Simulation summary

spinel CdCr2S4 in Fd-3m by DFT (PBEsol) => static dielectric constant 13.8; vs experiment: static permittivity = 9.79 (spinel, 300 K)
AlB2-type YB2 in P6/mmm by BLYP => formation energy -0.54 eV per atom
BiTeI in P3m1 by r²SCAN+D3 => electronic permittivity 10.4; vs experiment: electronic permittivity = 19 (in the basal plane)
B1 AgBr by r²SCANh => volume 24.3 Å³ per atom; vs experiment: volume = 24.04 Å³/atom (diffraction)